Calculated properties

Compound	Symmetry	Case	Method	Formation enthalpy [eV/atom]	lab value
PbHg3In2Te8	P-4	-	r2SCAN+rVV10	-0.24	-
orthorhombic Lu$_3$Co$_2$Si$_3$	Cmcm, orthorhombic	-	r²SCAN	-0.75	-
rhombohedral Sb$_4$Te$_2$Se	R$\bar{3}$m, rhombohedral	-	r2SCAN+rVV10	-0.14	-
trigonal Ti$_7$InB$_{12}$Sb	P3m1, trigonal	-	r²SCAN	-0.97	-
monoclinic Li$_4$HfZrO$_6$	C2, monoclinic	-	HSE	-2.86	-
rhombohedral Sc$_5$B$_4$N$_2$H$_2$	R$\bar{3}$m, rhombohedral	-	r²SCAN	-1.24	-
CuZn36Se36	P3m1	-	r²SCAN	-0.80	-
orthorhombic Zr$_{36}$CoAl$_{17}$C$_{18}$	Amm2, orthorhombic	-	r²SCAN	-0.72	-
rhombohedral AgNpO$_4$	R$\bar{3}$m, rhombohedral	-	r²SCAN	-1.98	-
Cs2MgTe2	P-4m2	-	r2SCAN+rVV10	-1.15	-
Hf3CBi2N	R3m	-	r²SCAN	-0.94	-
Cs11Sb3O12(O2)	P1	no spin	r²SCAN	-1.60	-
orthorhombic ZnAlSbTe	I2$_1$2$_1$2$_1$, orthorhombic	-	r2SCAN+rVV10	-0.34	-
monoclinic PbMoO$_5$	C2/c, monoclinic	-	r2SCAN+U	-1.46	-
orthorhombic Cu$_4$ZnAl	Amm2, orthorhombic	-	r²SCAN	-0.15	-
rhombohedral barium monotelluride	R$\bar{3}$m, rhombohedral	-	r2SCAN+rVV10	-2.08	BaTe (Fm-3m): formation enthalpy = -269.6 kJ/mol
cubic elemental tantalum	Pm$\bar{3}$n, cubic	-	r²SCAN	0.02	-
tetragonal LaRhSi	P4/nmm, tetragonal	-	r²SCAN	-1.00	-
BaCaFeCu3As4	Cmmm	-	r²SCAN	-0.62	-
hexagonal CsLuO$_2$	P6$_3$/mmc, hexagonal	-	r²SCAN	-2.85	-
α-pentatantalum trisilicide	-	-	r²SCAN	-0.67	formation enthalpy = -334.7 kJ/mol, or -0.4336 eV/atom (tetragonal, 298 K)
monoclinic Bi$_5$Ga$_2$O$_{12}$	C2/m, monoclinic	-	r²SCAN	-1.36	-
cubic TaVSiO$_7$	P2$_1$3, cubic	-	r²SCAN	-2.88	-
InAlO3	Pnma	-	r²SCAN	-2.54	-
tetragonal CrTiTaO$_6$	P4$_2$nm, tetragonal	-	r2SCAN+U	-3.02	-
Hg8Cd15SnSe8S16	P1	-	r2SCAN+rVV10	-0.55	-
IrIn31Sb32	C2	-	r2SCAN+rVV10	-0.17	-
trigonal KZr$_2$RhIr$_3$PdAl$_2$SbAs	P3m1, trigonal	-	r²SCAN	-0.91	-
triclinic GdBi$_{15}$Te$_{15}$Se$_{16}$S	P1, triclinic	-	r2SCAN+rVV10	-0.36	-
Cr8PaSn8As7O48	C2	-	r2SCAN+U	-1.96	-
hexagonal lithium fluoride	P6$_3$/mmc, hexagonal	-	r²SCAN	-3.15	LiF (Fm-3m): formation enthalpy = -617 kJ/mol (298 K)
CsCl-type NiGa	-	-	r²SCAN	-0.35	formation enthalpy = -89.81 kJ/mol, or -0.4654 eV/atom (powder, 298 K, direct synthesis calorimetry)